Calculated properties

Br6 Cs2 Hf1 Zr1 (P$\bar{3}$m1, trigonal) / PET-OMat-S (machine-learned potential) (remark: without LO-TO splitting) / highest Γ-point phonon frequency: 192 1/cm
Al8As7Sb (Pm), +2% biaxial strain in the (001) plane / GFN1-xTB (tight binding) / average volume per atom: 22 Å³/atom
zinc blende FeN / GGA-PBE (remark: doubtful) / average volume per atom: 9 Å³/atom [measured: volume = 9.99 Å³/atom (diffraction)]
ordered In$_{0.5}$Al$_{0.5}$P (P$\bar{4}$m2, tetragonal), +1% uniaxial strain along [001] / GGA-PBEsol / softest optical mode frequency at q = 0 (negative if unstable): 97.00 1/cm / ε$_∞$ (isotropic average): 9.561
Heusler Ni$_2$TiAl / PET-OMat-S (machine-learned potential) (remark: without LO-TO splitting) / highest Γ-point phonon frequency: 316 1/cm
TlBiI4 (Cmmm) / GGA-PBEsol / computed band gap: 0.8 eV
Ni1 Pd2 Pt1 Si4 (Pm, monoclinic), +3.38% shear strain between [001] and [010] / GGA-PBEsol / computed band gap: 0.0 eV
Zr2GeSiO8 (P-4m2) / GGA-PBEsol (remark: doubtful) / directional harmonic mean hole mass ⟨1/m$_h$*⟩⁻¹: 2.829 m₀
ordered Hf$_{0.5}$Zr$_{0.5}$O$_2$ (P2$_1$2$_1$2, orthorhombic) / r²SCAN / m$_e$*: 1.52 m₀
Nb$_2$AlC MAX phase (P6$_3$/mmc, hexagonal) / PET-OMat-S (machine-learned potential) / elastic modulus C$_{44}$: 119.9 GPa
B1 N1 (P6$_3$/mmc, hexagonal), +1% biaxial strain in the (0001) plane / vdW-DF-cx / strain energy per atom: 5.676 meV/atom / mean in-plane normal stress in the tension-positive convention: 10.39 GPa
Rh3Si2 (P-3m1), +2% biaxial strain in the (0001) plane / r²SCAN / softest optical mode frequency at q = 0 (negative if unstable): 164.4 1/cm
Mo1 N2 Nb1 (P3m1, trigonal) / revTPSS / computed band gap: 0.0 eV
Ga3 In1 S2 Se2 (P3m1, trigonal), at 3 GPa / PBE+D3(BJ) / average volume per atom: 23 Å³/atom
hexagonal close-packed Ir / GFN1-xTB (tight binding) / average volume per atom: 15 Å³/atom [measured: Ir (Fm-3m): volume = 14.15 Å³/atom (diffraction)]
hcp Au / GGA-PBEsol (remark: doubtful) / average volume per atom: 17 Å³/atom [measured: volume = 17.77 Å³/atom (diffraction)]
Al2 Ga1 In1 O6 (R3, rhombohedral), +0.8% biaxial strain in the (0001) plane / MACE-MPA-0+D3(BJ) (machine-learned potential) / average volume per atom: 10 Å³/atom
Fe2 Ga1 Si1 (P$\bar{6}$m2, hexagonal) / GGA-PBEsol / DOS near E$_F$ (about ±0.4 eV): 0.541 states/eV per atom / degree of spin polarisation around E$_F$: -41.79 % / largest local spin magnetic moment μ$_{spin}$: 1.534 Bohr magnetons
B3 Co1 Ni2 (Cmcm, orthorhombic) / BLYP / ΔH$_f$: -0.2 eV atom⁻¹
rhombohedral GeTe, at 3 GPa / GGA-PBEsol / average volume per atom: 25 Å³/atom [measured: GeTe (Fm-3m) at ambient pressure: volume = 27.27 Å³/atom (diffraction)]
hexagonal TaB$_2$ / r²SCAN / crystal density: 12.27 g/cm³ / average nearest-neighbor distance: 2.002 Å / unit-cell parameter a: 3.094 Å / c: 3.308 Å / average distance from the Ta site to its 12 nearest neighbors: 2.434 Å [measured: density = 12.38 g/cm³, a = 3.078, c = 3.265 Å (AlB2 type)]
C7 Mo6 W1 (Cm, monoclinic), -2% biaxial strain in the (100) plane / GGA-PBE / DOS near E$_F$ (about ±0.4 eV): 0.212 states/eV per atom / mean in-plane normal stress in the tension-positive convention: -16.68 GPa
O4 Si1 Ti1 (F$\bar{4}$3m, cubic), +0.75% biaxial strain in the (001) plane / GGA-PBE / strain energy per atom: 0.564 meV/atom / mean in-plane normal stress in the tension-positive convention: 0.634 GPa
Cd3 Ga2 O8 Sn1 (Cm, monoclinic), +2.4% biaxial strain in the (001) plane, other dimensions held / DFT-LDA / computed band gap: 0.4 eV